formula; symmetry; theory; result; measured
BaLu2O4; Pnma; DD-r2SCANH with spin-orbit coupling; theoretical band gap 5.71 eV; -
Ti2SnO6; P-31m; B3LYP; net magnetization 0.00 μB/atom; -
calcium metagermanate perovskite; Pnma, No. 62; r2SCAN meta-GGA; V/N 10.4 Å3/atom; volume = 10.32 Å³/atom (diffraction)
Ag4YZn2; I4/mmm, No. 139; r2SCAN meta-GGA; "Fermi velocity (RMS average) 6.52 10⁵ m/s; a-axis plasma frequency 5.45 eV; ωp (E ∥ b) 5.45 eV; plasma frequency for light polarized along c 5.17 eV"; -
Mo2TeSe3; P3m1; Boltzmann equation in r2SCAN+rVV10; "fractional contribution of intermode tunnelling to κph at room temperature from the phonon Boltzmann equation in r2SCAN 0.16 %; ratio of maximum to minimum directional lattice thermal conductivity at room temperature from the Boltzmann transport equation with the r2SCAN functional 21.84; κ_lat along the lowest-conductivity axis (T = 300 K, BTE, r²SCAN) 1.75 W m⁻¹ K⁻¹; average phonon broadening relative to mode frequency at room temperature from the BTE with the r2SCAN functional 0.34 %; isotropic average of the lattice thermal conductivity tensor at room temperature (Boltzmann transport, r2SCAN meta-GGA) 26.14 W m⁻¹ K⁻¹"; -
CaGeO5Sn; P-1, No. 2; r2SCAN meta-GGA; theoretical Eg (direct) 3.43 eV; -
Ba3In2P4; C2/c, No. 15; r2SCAN meta-GGA; theoretical band gap 1.53 eV; -
Au2Si2Y; I4/mmm, No. 139; r2SCAN, from the optical spectrum; intraband plasma energy ħω_p 4.99 eV; -
(20-1) AgIn3Sr2 surface; Cm, No. 8; r2SCAN meta-GGA; specific surface energy 0.53 J/m²; -
ordered GeTe0.875Se0.125; R3m, No. 160; r2SCAN+rVV10; "shear modulus of elasticity 28 GPa; tensile modulus 66 GPa"; -
AlMg2Sc; Pmmm, No. 47; r2SCAN meta-GGA; net magnetization 0.00 μB/atom; -
BFe5Ge2; I4/mcm, No. 140; r2SCAN meta-GGA; "volumetric mass density 7.96 g/cm³; energy above the lowest-energy combination of other phases 115 meV per atom; cohesive energy 4.67 eV per atom; N(EF) 0.65 per eV per atom"; -
FeSbTe; P21/c, No. 14; rev-vdW-DF2; theoretical band gap 0.36 eV; -
CuNa2P; Cmcm, No. 63; r2SCAN meta-GGA; "BTE-calculated LTC along the a axis at room temperature using r2SCAN 2.76 W m⁻¹ K⁻¹; component of the lattice thermal conductivity tensor along b at room temperature (DFT-r2SCAN, BTE) 2.47 W m⁻¹ K⁻¹; c-axis lattice thermal conductivity at room temperature from the Boltzmann transport equation with r2SCAN 3.93 W m⁻¹ K⁻¹; phonon MFP at 50% of cumulative κL at room temperature from the Boltzmann transport equation with r2SCAN 11.0 nm; isotropic average of the lattice thermal conductivity tensor at room temperature without isotopic disorder (phonon Boltzmann equation, r2SCAN meta-GGA) 3.07 W m⁻¹ K⁻¹; four-phonon scattering fraction for heat-carrying modes at room temperature from the Boltzmann transport equation with r2SCAN 11.6 %"; -
Cu2GeSeTe2; Cmc21, No. 36; r2SCAN meta-GGA; enthalpy of formation -0.15 eV per atom; -
CuO2Rb; Cmcm, No. 63; r2SCANh; V/N 19.3 Å3/atom; volume = 19.50 Å³/atom (diffraction)